{"compound": "Ag3CuSe2", "space_group": "R32", "method": "GGA-PBEsol", "heat of formation [eV atom⁻¹]": -0.02}
{"compound": "CoPt3", "space_group": "Pm-3m", "system": "+1% uniaxial strain along [001], other dimensions held", "method": "MS-PBEl", "magnetization M [μB/atom]": 0.77, "experimental value": "unstrained Co0.25Pt0.75 (Pm-3m): saturation moment per atom = 0.61 μB"}
{"compound": "WGeSi2O8", "space_group": "P3", "method": "PET-OMAD-S (machine-learned potential)", "lowest zone-center optical phonon frequency (negative if imaginary) [cm⁻¹]": -68.86}
{"compound": "rhombohedral graphite (C)", "space_group": "R-3m", "system": "-1.2% [1-100] uniaxial strain", "method": "rev-vdW-DF2", "remark": "doubtful: the cells may differ in a second way, such as a distortion that only some of them made, so their differences needn't come from the stated change", "ΔE vs. the undeformed cell [meV atom⁻¹]": 4.113, "axial stress under uniaxial loading (tensile positive) [GPa]": -12.13}
{"compound": "PbO2", "space_group": "Pnma", "system": "ε_biax = +1.5% in the (010) plane, all other strains zero", "method": "r²SCAN", "remark": "doubtful", "ΔE vs. the undeformed cell [meV atom⁻¹]": 3.757}
{"compound": "SnGe5SeTe5", "space_group": "Cm", "system": "+3% uniaxial strain along [001]", "method": "GGA-PBEsol", "remark": "doubtful: the cells may differ in a second way, such as a distortion that only some of them made, so their differences needn't come from the stated change", "volume per atom [Å³ per atom]": 26.4}
{"compound": "SrPb2Te2Se", "space_group": "Immm", "method": "GGA-PBEsol", "transverse wave speed cT in a polycrystalline solid [km s⁻¹]": 1.810, "θD from the mean sound velocity [K]": 187.9}
{"compound": "Ba2Cu2AsSbF2", "space_group": "P4mm", "system": "ε_biax = +2.4% in the (001) plane, all other strains zero", "method": "HSE", "electronic DOS in a window of about ±0.2 eV centered on the Fermi energy [states/eV per atom]": 0.257}
{"compound": "C7H12Cl6N6O6", "space_group": "C2", "method": "r2SCAN+D3(BJ)", "remark": "without LO-TO splitting", "highest phonon wavenumber at q = 0 (without LO–TO splitting) [cm⁻¹]": 3773}
{"compound": "TiSSe", "system": "nanosheet, uniaxial strain εyy = +1%, y in-plane and ⊥ shortest lattice vector", "method": "GFN1-xTB (tight binding)", "remark": "doubtful: so small a gap may close between the k-points", "theoretical band gap [eV]": 0.06}
{"compound": "In6P3AsSb2", "space_group": "P3m1", "method": "r²SCAN", "elastic stiffness constant C44 [GPa]": 24.11, "VRH Poisson's ratio": 0.291, "empirically estimated Vickers hardness [GPa]": 4.091, "polycrystalline longitudinal sound velocity [km s⁻¹]": 4.197, "transverse wave speed cT in a polycrystalline solid [km s⁻¹]": 2.280, "θD from the mean sound velocity [K]": 245.9}
{"compound": "CuGaOSe", "space_group": "P3m1", "method": "r²SCAN", "volume per atom [Å³ per atom]": 17.0}